First-principles data

| Compound | Symmetry | Case | Functional | Remark | Result | experiment |
|---|---|---|---|---|---|---|
| In4PAsSb2 | I-4 | - | DFT (LDA) | - | V/N 29.7 Å³/atom | - |
| Rh | Fm-3m | at 15 GPa | PBE+SOC | - | V/N 13.4 Å³/atom | Rh (Fm-3m) at ambient pressure: volume 13.75 Å³/atom (diffraction) |
| InCrV2O8 | C2/m | - | DFT-PBEsol | doubtful | hole effective mass (harmonic mean over directions) 3.685 m₀ | - |
| TiSnPb$_{2}$S$_{6}$ | Amm2, orthorhombic | - | DFT-PBEsol | - | lattice parameter a 8.110 Å; length of lattice vector b 7.281 Å; lattice constant c 9.175 Å; density 4.741 g/cm³; mean nearest-neighbor separation 2.410 Å | - |